Calculated properties

When B3In3Sc (R3m) (+3% biaxial strain in the (0001) plane) is calculated with PBEsol, the density of states N(E) averaged over approximately EF ± 0.2 eV is 0.388 states/eV per atom, the strain energy is 11.55 meV per atom and the mean biaxial stress (tension positive) is 2.980 GPa.
We ran r2SCAN on HfSe2Te2W (P2/m) and found that its ρ is 8.127 g cm⁻³, its average distance from each atom to its closest neighbor is 2.655 Å, its cell parameter a is 6.305 Å, its lattice parameter b is 3.631 Å, its lattice constant c is 6.929 Å and its β (conventional cell) is 92.71 °.
We ran LDA (VWN) on CoNiSi6Ti (P3m1) (+2% uniaxial strain along [11-20]) and found that its theoretical bandgap energy is 0.00 eV.
When Ca2O6RuTi (I4/m) is calculated with r2SCAN (remark: doubtful: the cells may be in different spin or electronic states, so their differences needn't come from the stated change), the density of states N(E) averaged over approximately EF ± 0.2 eV is 0.654 states/eV per atom.
We ran r2SCAN on KBiHf2O6 (Amm2) (remark: doubtful) and found that its electron band mass is 1.14 m_0.
We ran WC on B2 AlCo (-1% biaxial strain in the (001) plane) and found that its density of states N(E) averaged over approximately EF ± 0.2 eV is 0.427 states/eV per atom and its mean magnitude of the group velocity on the Fermi surface is 2.864 10⁵ m/s.
We ran PBEsol on NiAs-type TeZr (remark: without LO-TO splitting) and found that its highest Γ-point phonon frequency is 201 cm-1.
We ran PBE+D3(BJ) on W3MoS4Se4 (Pm) (+1.5% uniaxial strain along [010], other dimensions held) and found that its harmonic average of the effective mass of holes over crystal directions is 0.754 m_0, its strain energy is 2.638 meV per atom and its uniaxial normal stress (compression negative) is 3.112 GPa.
We ran vdW-DF2 on ClOV (Pmmn) (-0.8% biaxial strain in the (001) plane) and found that its magnetization M is 0.67 Bohr magnetons per atom.
We ran PBE+D3(BJ) on ordered MgGe0.5Sn0.5N2 (Pc) and found that its electron band mass is 0.20 m_0.
When rocksalt HfN (Fm-3m) is calculated with PW91, the volume per atom is 11.7 Å^3/atom. Measurements on HfN (Fm-3m) find a volume of 11.53 Å³/atom (diffraction).
We ran PET-OMat-S (machine-learned potential) on Pd4GeSi3 (Pm) and found that its minimum optical phonon frequency ω_min at the Γ point (imaginary modes negative) is 81.74 cm-1.
When ordered PbS0.5Te0.25Se0.25 (Pm) is calculated with rVV10, the ρ is 7.380 g cm⁻³, the average distance from each atom to its closest neighbor is 2.931 Å, the cell parameter a is 4.424 Å, the lattice parameter b is 4.402 Å, the lattice constant c is 12.70 Å and the β (conventional cell) is 90.11 °.
When Mn6CdGaC2 (P4/mmm) is calculated with PBE, the magnetization M is 1.11 Bohr magnetons per atom.
We ran PET-OMat-S (machine-learned potential) on Co3Mn3N2Ni2 (P4mm) and found that its B0 is 144 GPa.
We ran HSE06 on a freestanding sheet of NiO2 (-1.5% biaxial strain in its plane) (remark: doubtful: the step to a band edge, which was taken from another method's bands, may not hold here) and found that its theoretical bandgap energy is 3.07 eV.